Computed values

1. monoclinic Ag6STeCl2 (C2): PBE+D3(BJ) computed minimum direct band gap 0.500 eV
2. CsCl-type CoFe: r2SCAN+rVV10 elastic stiffness constant C44 148.0 GPa, maximum site-projected spin moment 3.040 μB, ν_VRH 0.260, longitudinal wave velocity of the polycrystalline aggregate 6.503 km/s, shear sound speed (polycrystalline) 3.702 km/s, Debye temperature (elastic) 545.6 K [measured: ordered moment 2.9 μB (for Fe, ordered alloy, neutron diffraction and magnetometer)]
3. cubic Li-In-Au-Sn compound LiInAuSn (F-43m): PET-OMat-S (machine-learned potential) elastic stiffness constant C11 45.87 GPa, elastic stiffness constant C12 50.76 GPa, elastic stiffness constant C44 3.82 GPa
4. vacancy-ordered double perovskite cesium hafnium chloride: PBE+SOC computed minimum direct band gap 4.138 eV [measured: optical gap 5.6 eV (powder, photoluminescence excitation maximum of the intrinsic 375 nm emission)]